First-principles data

When a Bi-for-As substitution in Be2SnSiAs4 (space group I-4) (25% Bi) is calculated with DSH, the computed widest gap near the Fermi level is 0.750 eV and the computed gap between filled and empty levels is 0.750 eV.
When a Si-for-P substitution in Al4N3P (space group Pm) (1 in 4) is calculated with HSE06, the computed widest gap near the Fermi level is 1.462 eV, the computed gap between filled and empty levels is 0.532 eV, the net spin moment of the cell is 1 μB and the largest spin moment on one atom is 0.070 μB.
When a neutral Se vacancy defect in Ga2SSe2 (space group I41md) (30-atom cell) is calculated with HSE06, the computed widest gap near the Fermi level is 2.106 eV and the computed gap between filled and empty levels is 2.106 eV.
When InAl5As5Sb (space group Pm) is calculated with DD-r2SCANH, the computed widest gap near the Fermi level is 1.617 eV and the computed gap between filled and empty levels is 1.617 eV.
We ran r2SCAN+rVV10 on Mg11MnB4N12 (space group I4/mmm) (middle pair) and found that its computed widest gap near the Fermi level is 0.631 eV and its computed gap between filled and empty levels is 0.631 eV.
We ran HSE06 on Sr substituting for Rb in vacancy-ordered double perovskite Rb2PtCl6 (space group Fm-3m) (1 in 8) and found that its computed widest gap near the Fermi level is 2.984 eV and its computed gap between filled and empty levels is 0.000 eV.
When MgP2H10O10 (space group P-1) is calculated with r2SCAN+D3(BJ), the computed widest gap near the Fermi level is 6.092 eV and the computed gap between filled and empty levels is 6.092 eV.
When a neutral O vacancy defect (site 2 of 4) in Mg6CdZnO8 (space group C2/m) (32-atom cell) is calculated with HISS, the computed widest gap near the Fermi level is 3.304 eV and the computed gap between filled and empty levels is 3.304 eV.
When stannite CuZn2InS4 (space group I-42m) is calculated with GW (G0W0 from HSE06), the computed widest gap near the Fermi level is 2.052 eV and the computed gap between filled and empty levels is 2.052 eV.
We ran PBEsol on a neutral La vacancy defect in Ca2LaTaN4 (space group Pmn21) (32-atom cell) and found that its computed widest gap near the Fermi level is 2.197 eV and its computed gap between filled and empty levels is 0.000 eV.
When a neutral Si-on-Se antisite defect (site 4 of 6) in BaGa2SiSe6 (space group P1) (30-atom cell) is calculated with LC-ωPBE, the computed widest gap near the Fermi level is 6.499 eV and the computed gap between filled and empty levels is 6.499 eV. As measured, undoped BaGa2SiSe6 (alloy, R3) has a band gap of 2.88 eV.
When a neutral He interstitial defect in KAs4O6Br (space group P6/mmm) (36-atom cell) is calculated with r²SCAN, the computed widest gap near the Fermi level is 3.612 eV and the computed gap between filled and empty levels is 3.612 eV.
When a neutral Br vacancy defect (next to 2 Ge and 1 Pb) in a sheet of PbGe2Br6 (27-atom cell) is calculated with HISS, the computed widest gap near the Fermi level is 1.895 eV and the largest spin moment on one atom is 0.183 μB.
When Se substituting for Al in ScAlO3 perovskite (space group Pnma) (1 in 8) is calculated with HSE06, the computed widest gap near the Fermi level is 1.812 eV, the computed gap between filled and empty levels is 1.812 eV, the net spin moment of the cell is 1 μB and the largest spin moment on one atom is 0.316 μB.
When a neutral Te interstitial in WMo3S7Te (space group Pm) (24-atom cell) is calculated with r2SCAN+D3(BJ)-ATM (remark: doubtful: the cells may differ in a second way, such as a distortion that only some of them made, so their differences needn't come from the stated change), the computed widest gap near the Fermi level is 0.354 eV and the computed gap between filled and empty levels is 0.354 eV.
When zirconia (space group Pca21) is calculated with DSH, the computed widest gap near the Fermi level is 6.467 eV and the computed gap between filled and empty levels is 6.467 eV. Measurements on ZrO2 (phase not stated) find a band gap of 5.8 eV (gate oxide).
When a W-for-In substitution in delafossite copper indium oxide (1 in 7) is calculated with PBEsol (remark: doubtful: the moment doesn't fit the electron count, so bands are partly filled on this k-mesh), the computed widest gap near the Fermi level is 0.390 eV and the computed gap between filled and empty levels is 0.000 eV.
We ran HSE06 on a K-for-Cs substitution (10-fold site) in Cs3GeF7 (space group P4/mbm) (8.33% K) and found that its computed widest gap near the Fermi level is 6.840 eV and its computed gap between filled and empty levels is 6.840 eV.
When PtPdS4 (space group C2/m) is calculated with HISS, the computed widest gap near the Fermi level is 1.290 eV and the computed gap between filled and empty levels is 1.290 eV.
We ran RS-DDH on aluminate sodalite Sr4Al6O12S and found that its computed widest gap near the Fermi level is 6.055 eV and its computed gap between filled and empty levels is 6.055 eV.
We ran HLE17 on Y3O4Br (space group Cmcm) and found that its computed widest gap near the Fermi level is 5.518 eV and its computed gap between filled and empty levels is 5.518 eV.
When an I-for-S substitution (site 5 of 5) in MgZn5S5Te (space group P3m1) (1 in 15) is calculated with HSE06, the computed widest gap near the Fermi level is 0.879 eV and the computed gap between filled and empty levels is 0.000 eV.
When rhombohedral boron nitride is calculated with r2SCAN+rVV10, the computed widest gap near the Fermi level is 4.611 eV and the computed gap between filled and empty levels is 4.611 eV. In the lab, it shows an optical gap of 5.95 eV (3-layer polytype, 8 K, micro-photoluminescence).
We ran r²SCAN on a Sb-for-P substitution in Na2BaMgP2O8 (space group P-3) (12.5% Sb) and found that its computed widest gap near the Fermi level is 4.426 eV and its computed gap between filled and empty levels is 4.426 eV.
We ran HSE06 on As substituting for Si (next to 4 Sn) in Sn5GeSi4 (space group Cm) (1 in 12) and found that its computed widest gap near the Fermi level is 0.543 eV and its computed gap between filled and empty levels is 0.000 eV.
We ran HSE06+D3(BJ) on Li substituting for Sn in 2H-SnS2 (space group P-3m1) (1 in 9) (remark: doubtful: the moment doesn't fit the electron count, so bands are partly filled on this k-mesh) and found that its computed widest gap near the Fermi level is 1.331 eV, its computed gap between filled and empty levels is 0.000 eV, its net spin moment of the cell is 0.752 μB and its largest spin moment on one atom is 0.088 μB. In the lab, undoped SnS2 (CdI2 type, P-3m1) shows a band gap of 2.22 eV (single crystal, 300 K, indirect, allowed transitions, optical absorption).
When a neutral Ga-on-Na antisite defect in sodium tetrabromogallate (space group Pnma) (24-atom cell) is calculated with DD-RSH-CAM, the computed widest gap near the Fermi level is 5.715 eV and the computed gap between filled and empty levels is 5.715 eV.
When La3Y2ScO9 (space group Cm) is calculated with r²SCAN, the computed widest gap near the Fermi level is 4.182 eV and the computed gap between filled and empty levels is 4.182 eV.
When an Au-for-Ag substitution in β-silver aluminate (1 in 8) is calculated with HSE06, the computed widest gap near the Fermi level is 2.328 eV and the computed gap between filled and empty levels is 2.328 eV. Measurements on undoped AgAlO2 (Pna21) find a band gap of 2.83 eV.
When a neutral S vacancy defect (site 1 of 2) in Zn7S2Te5 (space group R3m) (42-atom cell) is calculated with r2SCAN+D3(BJ)-ATM, the computed widest gap near the Fermi level is 1.246 eV and the computed gap between filled and empty levels is 1.246 eV.
We ran r²SCAN on a neutral H interstitial defect in Tl2HgSiSe4 (space group I-42m) (32-atom cell) and found that its computed widest gap near the Fermi level is 1.216 eV and its computed gap between filled and empty levels is 0.000 eV.
We ran mTASK on a Ba-for-Sr substitution in strontium peroxide (space group Cmcm) (25% Ba) and found that its computed widest gap near the Fermi level is 5.167 eV and its computed gap between filled and empty levels is 5.167 eV.